Computed values

1. Tc₂ULa₂ (space group No. 15): r2SCAN+rVV10 V/N 24.5 Å3/atom
2. Te₃SeO₈ (space group No. 2): r2SCAN+rVV10 V/N 14.6 Å3/atom [experiment: volume = 14.64 Å³/atom (diffraction)]
3. Sr₄AsI₅ (space group No. 12): HSE06 V/N 43.0 Å3/atom
4. antiperovskite TlEr₃C: PBEsol V/N 22.0 Å3/atom